Simulation summary

1. tetragonal ZrNbSb in #139: r2SCAN meta-GGA length of lattice vector a 4.119 Å, lattice parameter c 14.99 Å, crystal density 7.987 g/cm3, mean nearest-neighbour distance 2.925 Å, closest atom–atom distance 2.913 Å
2. cubic ordered Al0.25In0.75As in #215, silicon atom occupying an arsenic lattice site, 1/16 substitution: r2SCAN meta-GGA length of lattice vector a 5.993 Å, average bond length at the dopant site (4 nearest neighbors) 2.535 Å, relative change in volume per atom -0.077 %
3. monoclinic K6Fe2O5 in #8: HSE06 hybrid DFT length of lattice vector a 6.872 Å, b 11.47 Å, lattice parameter c 6.692 Å
4. rhombohedral Ba2Mg3Ag in #166: r2SCAN meta-GGA length of lattice vector a 6.365 Å, lattice parameter c 16.26 Å
5. C54 TiSi2 in Fddd, Pb substituting for Ti, 1 in 12: r2SCAN meta-GGA length of lattice vector a 4.788 Å, b 8.366 Å, lattice parameter c 8.676 Å, average bond length at the dopant site (10 nearest neighbors) 2.919 Å, relative change in volume per atom 3.777 %
6. monoclinic AgS2 in #13: r2SCAN meta-GGA length of lattice vector a 8.125 Å, b 4.145 Å, lattice parameter c 8.762 Å
7. Nb2Ru3Ni3Al4 in P1: r2SCAN meta-GGA length of lattice vector a 3.034 Å, b 6.708 Å, lattice parameter c 8.465 Å
8. monoclinic Ta5MoIr6 in #8, small pair separation: r2SCAN meta-GGA length of lattice vector a 9.656 Å, b 5.675 Å, lattice parameter c 13.73 Å, minimum Mo–Mo separation 2.667 Å
9. CrAs2 in Pnn2, Ge substituting for As, 1 in 24: r2SCAN meta-GGA length of lattice vector a 5.451 Å, b 6.378 Å, lattice parameter c 3.066 Å, average bond length at the dopant site (4 nearest neighbors) 2.539 Å, relative change in volume per atom 0.097 %
10. ilmenite-type ZnSiO3 in R-3, Sb substituting for Zn, 1 in 8: r2SCAN meta-GGA length of lattice vector a 4.762 Å, lattice parameter c 14.64 Å, average bond length at the dopant site (3 nearest neighbors) 2.109 Å, relative change in volume per atom 6.571 %
11. tetragonal YbRh2Si2 in #139, iron atom occupying a rhodium lattice site, 1/10 substitution: r2SCAN meta-GGA length of lattice vector a 4.036 Å, lattice parameter c 9.872 Å, average bond length at the dopant site (4 nearest neighbors) 2.285 Å, relative change in volume per atom -0.969 %
12. orthorhombic Ba5InSi2 in #69: r2SCAN meta-GGA length of lattice vector a 12.20 Å, b 12.20 Å, lattice parameter c 17.42 Å
13. orthorhombic NiCo2Ge2 in #51, gallium atom occupying a cobalt lattice site (10-fold site), 1/12 substitution: DFT (PBEsol) length of lattice vector a 4.899 Å, b 3.805 Å, lattice parameter c 6.649 Å, average bond length at the dopant site (10 nearest neighbors) 2.509 Å, relative change in volume per atom 2.089 %
14. tetragonal Co2NiAg in #139, aluminum atom occupying a cobalt lattice site, 1/18 substitution: DFT (PBEsol) length of lattice vector a 3.583 Å, lattice parameter c 7.525 Å, average bond length at the dopant site (12 nearest neighbors) 2.611 Å, relative change in volume per atom 0.622 %
15. wurtzite-derived Mg2PN3: r2SCAN meta-GGA length of lattice vector a 9.723 Å, b 5.653 Å, lattice parameter c 4.707 Å [experimental value: a = 9.705 Å (powder X-ray diffraction, on the paper's own axes)]
16. W5Mo4 in I4/mmm: r2SCAN meta-GGA length of lattice vector a 9.477 Å, lattice parameter c 3.165 Å, crystal density 15.22 g/cm3, mean nearest-neighbour distance 2.737 Å, closest atom–atom distance 2.736 Å
17. monoclinic Mg3Zn5Se4Te4 in #6, lithium atom occupying a zinc lattice site (site 1 of 5), 1/10 substitution: r2SCAN meta-GGA length of lattice vector a 10.20 Å, b 4.152 Å, lattice parameter c 10.26 Å, average bond length at the dopant site (4 nearest neighbors) 2.668 Å, relative change in volume per atom -0.073 %
18. tetragonal Ru3CoAl4 in #123, iron atom occupying a cobalt lattice site, 1/4 substitution: r2SCAN meta-GGA length of lattice vector a 2.950 Å, lattice parameter c 11.79 Å, average bond length at the dopant site (8 nearest neighbors) 2.503 Å, relative change in volume per atom 0.025 %
19. monoclinic TiAl2Br8 in #15, silicon atom occupying an aluminum lattice site, 1/8 substitution: r2SCAN+D3(BJ) length of lattice vector a 18.25 Å, b 7.866 Å, lattice parameter c 12.48 Å, average bond length at the dopant site (4 nearest neighbors) 2.611 Å, relative change in volume per atom 1.570 %
20. tetragonal ordered Ta0.125Nb0.875 in #139: r2SCAN meta-GGA length of lattice vector a 4.667 Å, lattice parameter c 13.24 Å, crystal density 9.575 g/cm3, mean nearest-neighbour distance 2.850 Å, closest atom–atom distance 2.846 Å
21. monoclinic B3Si in #12, mercury atom occupying a boron lattice site (site 4 of 4), 1/48 substitution: r2SCAN meta-GGA length of lattice vector a 10.71 Å, b 12.57 Å, lattice parameter c 6.284 Å, average bond length at the dopant site (6 nearest neighbors) 2.231 Å, relative change in volume per atom 2.919 %
22. tetragonal ZrTiFe2Ir2Al2 in #115, zinc atom occupying an iron lattice site, 1/8 substitution: r2SCAN meta-GGA length of lattice vector a 4.298 Å, lattice parameter c 6.112 Å, average bond length at the dopant site (14 nearest neighbors) 2.833 Å, relative change in volume per atom 1.102 %
23. tetragonal PdNiGe in #129, cadmium atom occupying a nickel lattice site, 1/8 substitution: r2SCAN meta-GGA length of lattice vector a 3.667 Å, lattice parameter c 6.257 Å, average bond length at the dopant site (8 nearest neighbors) 2.619 Å, relative change in volume per atom 3.913 %
24. TlCuF3 in I4/mcm: r2SCAN meta-GGA length of lattice vector a 6.021 Å, lattice parameter c 7.848 Å, crystal density 7.585 g/cm3, mean nearest-neighbour distance 2.102 Å, closest atom–atom distance 1.880 Å [experimental value: a = 6.083, c = 7.866 Å (tetragonal distorted perovskite)]
25. Mg3MoO6 in R3, Au substituting for Mg (site 2 of 3), 4.76% Au: r2SCAN meta-GGA length of lattice vector a 5.145 Å, lattice parameter c 13.87 Å, average bond length at the dopant site (6 nearest neighbors) 2.247 Å, relative change in volume per atom 1.265 %
26. RhSn2, (101) film, ca. 11 Å thick: DFT (PBEsol) length of lattice vector a 6.402 Å, b 8.554 Å, mean nearest-neighbour distance 2.702 Å, thickness between the outermost atoms 9.139 Å
27. Ca3Mg2Al, (110) film, ca. 11 Å thick: DFT (PBEsol) length of lattice vector a 5.402 Å, b 11.58 Å, mean nearest-neighbour distance 3.219 Å, thickness between the outermost atoms 8.512 Å
28. tetragonal CaCuAl in #139: r2SCAN meta-GGA length of lattice vector a 4.344 Å, lattice parameter c 13.74 Å
29. trigonal Ba2BO3Br in #164, aluminum atom occupying a boron lattice site, 1/6 substitution: r2SCAN meta-GGA length of lattice vector a 5.605 Å, lattice parameter c 10.99 Å, average bond length at the dopant site (3 nearest neighbors) 1.687 Å, relative change in volume per atom 2.132 %
30. orthorhombic Co4PtNi3 in #51: r2SCAN meta-GGA length of lattice vector a 8.189 Å, b 5.000 Å, lattice parameter c 4.443 Å
31. La2Sn2O7 pyrochlore, niobium atom occupying a tin lattice site, 1/8 substitution: HSE06 hybrid DFT length of lattice vector a 10.69 Å, average bond length at the dopant site (6 nearest neighbors) 2.068 Å, relative change in volume per atom -0.170 %
32. hexagonal CaPd6As4 in #187: r2SCAN meta-GGA length of lattice vector a 7.396 Å, lattice parameter c 3.925 Å